Calculated properties

According to HSE06, Rh₂AgCu₃ (P4/mmm) (on the lattice of Rh2AgZn3) has a net spin moment of 0.32 Bohr magnetons per atom.
According to r2SCAN, RuBr3 (C2/m) has a highest spin magnetic moment among all atomic sites of 0.809 μB. Experimentally, RuBr3 (BiI3-type honeycomb, R-3) has an ordered moment of 0.74 μB (for Ru, 3 K, neutron powder diffraction).
At the HSE06 level, ordered Ga₀.₂₅Al₀.₇₅N (P4̄3m) (+1.5% biaxial strain in the (111) plane, other dimensions held) shows a calculated lowest direct band-gap energy E_dir of 4.512 eV. In the lab, Ga0.25Al0.75N (alloy, P63mc) shows a band gap of 5.2 eV (film, doped, 295 K, photoluminescence).
At the PET-OMat-S (machine-learned potential) level, TiPtFeAl (I4̄m2) shows an ω_max(Γ) of the simulation cell of 335.4 cm-1.
According to EAM (force field), WCu₅ (R32) has an atomic volume of 12.6 Å^3/atom.
According to PBEsol, SrMgAl₄ (P6/mmm) has an atomic volume of 21.9 Å^3/atom.
At the optPBE-vdW level, HfFe₂Pd₉ (P3̄m1) (remark: not the ground state) shows a formation enthalpy of -0.33 eV/atom.
According to r2SCAN+D3(BJ), Sr2PtO4 (Cmmm) has a calculated VBM–CBM gap of 1.22 eV.
At the PBEsol level, InAl₄AsSb₄ (R3m) shows a lowest zone-centre optic mode frequency (negative when imaginary) of 33.17 cm-1.
At the r2SCAN level, MgPt₅ (Cmmm) (+1.5% uniaxial strain along [100]) shows an atomic volume of 15.3 Å^3/atom.
According to PBE0, KGaAsH (P3m1) has a calculated lowest direct band-gap energy E_dir of 2.545 eV.
According to r2SCAN, BaMgCu2P2 (P-3m1) (+1% biaxial strain in the (11-20) plane) has an a-axis length of 4.091 Å, a cell parameter along the c axis of 7.929 Å, a volumetric mass density of 5.107 g/cm^3, an average nearest-neighbor distance of 2.576 Å, a shortest center-to-vertex distance in the Cu coordination polyhedron of 2.360 Å and a first-shell Cu bond distance (max.) of 2.378 Å.
According to optPBE-vdW, BaO2 (Fm-3m) (remark: doubtful: a missing or small moment may come from starting with too little spin, or none) has a formation enthalpy of -1.37 eV/atom. Experiment gives BaO2 (I4/mmm) a formation enthalpy of -629.7 kJ/mol (298 K).
According to PBEsol, YGaN₂ (P4̄m2) has an elastic modulus C13 of 118.9 GPa, an elastic modulus C33 of 171.4 GPa, an elastic modulus C44 of 26.46 GPa, a Poisson's ratio (Hill) of 0.390, a speed of sound (longitudinal, polycrystalline) of 5.795 km s⁻¹ and an aggregate shear-wave velocity VS of 2.464 km s⁻¹.
At the PBEsol level, PtSiS (Pca2₁) shows a CBM effective mass of 0.28 m0.
According to LDA, CaZn₄Se₅ (I4̄m2) has a calculated VBM–CBM gap of 1.25 eV.
According to PBEsol, Rb₂AuCuSe₂ (C2/m) has an atomic volume of 33.5 Å^3/atom.
According to HSE06, ceria (CeO₂) (Fm3̄m) (+1.5% uniaxial strain along [001]) has a calculated VBM–CBM gap of 3.45 eV. In experiments on unstrained CeO2 (cubic, Fm-3m), the band gap is 3.2 eV.
At the PBEsol level, Sr4SSe3 (R-3m) shows a lowest zone-centre optic mode frequency (negative when imaginary) of 62.85 cm-1, an isotropic average of the lattice thermal conductivity tensor at room temperature of 7.406 W/m-K, a κph(300 K) perpendicular to the c axis of 7.540 W/m-K, a lattice thermal conductivity in the c direction at room temperature of 7.138 W/m-K and an isotropic average of the lattice thermal conductivity tensor at room temperature in the absence of isotopic disorder of 7.626 W/m-K.
According to r2SCAN, CsAgO₂ (C2/c) (remark: doubtful) has a CBM effective mass of 2.32 m0.
At the PBEsol level, BaAuIn₃ (I4mm) shows an elastic modulus C33 of 78.83 GPa, an elastic modulus C44 of 27.61 GPa, a Poisson's ratio (Hill) of 0.317, a speed of sound (longitudinal, polycrystalline) of 3.150 km s⁻¹, an aggregate shear-wave velocity VS of 1.629 km s⁻¹ and a Debye characteristic temperature from elastic data of 180.9 K.
According to HISS, TaW5 (Cmmm) has a density of states within about 0.2 eV of the Fermi energy of 0.213 states/eV per atom, a Hill shear modulus of 160.4 GPa, an aggregate Young's modulus Y (VRH) of 413.3 GPa, a Poisson's ratio (Hill) of 0.288, a speed of sound (longitudinal, polycrystalline) of 5.324 km s⁻¹ and an aggregate shear-wave velocity VS of 2.905 km s⁻¹.
At the PBEsol level, Ag₂CoSn (P6₃/mmc) (remark: without LO-TO splitting) shows a highest phonon wavenumber at q = 0 (without LO–TO splitting) of 228 cm-1.
At the r2SCAN level, K₄SiGeP₄ (I222) (-1% uniaxial strain along [001]) shows a lowest zone-centre optic mode frequency (negative when imaginary) of 79.54 cm-1, a one-third of the trace of the high-frequency dielectric tensor of 5.188 and an isotropically averaged refractive index n(λ → ∞) of 2.278.